r2SCAN meta-GGA run on Ge2SSe (Pmc21), sheet, 2 layers (remark: doubtful) finished: electron affinity = 3.4 eV
DFT-LDA run on thallium bismuth chloride TlBiCl4 (#65), (010) slab, 15.2 Å film finished: electron affinity = 4.9 eV
RPBE+D3 run on β-cristobalite SiO2 (#122), (110) slab, 7.1 Å film finished: electron affinity = 3.5 eV [expt.: SiO2 (amorphous): electron affinity = 0.9 eV (298 K)]
HSE06@PBE run on WZ GaAs, (10-10) slab, 10.6 Å film finished: electron affinity = 3.9 eV [expt.: GaAs (cubic, F-43m): electron affinity = 4.07 eV]
DFT-LDA run on tungsten sulfide WS2, isolated sheet finished: electron affinity = 4.0 eV
rVV10 run on alpha-GeSe (#62), isolated sheet, 3 layers finished: electron affinity = 3.8 eV [expt.: GeSe (Pnma): electron affinity = 4.27 eV (ionisation energy less the band gap)]
HSE06@PBE run on potassium platinum fluoride K2PtF6 (#164), (10-10) slab, 15.3 Å film finished: electron affinity = 2.8 eV
GGA-PBE run on ordered Sn0.25Si0.25Ge0.5 (#186), (10-10) slab, 10.7 Å film, hydrogen-capped finished: electron affinity = 3.9 eV
PBEsol+D3 run on Sb2Ge3O9, isolated sheet finished: electron affinity = 2.0 eV
GGA-PBE run on vacancy-ordered double perovskite Cs2SnBr6 (Fm-3m), (111) surface, 18.7 Å film finished: electron affinity = 4.6 eV
revPBE+D3(BJ) run on Sb2Te3 (R-3m), sheet, 1 layer finished: electron affinity = 3.3 eV
rev-vdW-DF2 run on magnesium lead oxide MgPbO2 (#99), isolated sheet, 4 layers (remark: doubtful) finished: electron affinity = 2.5 eV
BLYP run on ordered W0.5Mo0.5Te2 (#8), isolated sheet, 1 layer finished: electron affinity = 3.3 eV
GGA-PBE run on yttrium lutetium oxide YLuO3 (#164), (11-20) slab, 7.2 Å film finished: electron affinity = 1.8 eV
GGA-PBE run on tungsten telluride WTe2, isolated sheet finished: electron affinity = 3.6 eV
GGA-PBE run on Mg2PCl (#156), (11-20) slab, 4.0 Å film finished: electron affinity = 3.3 eV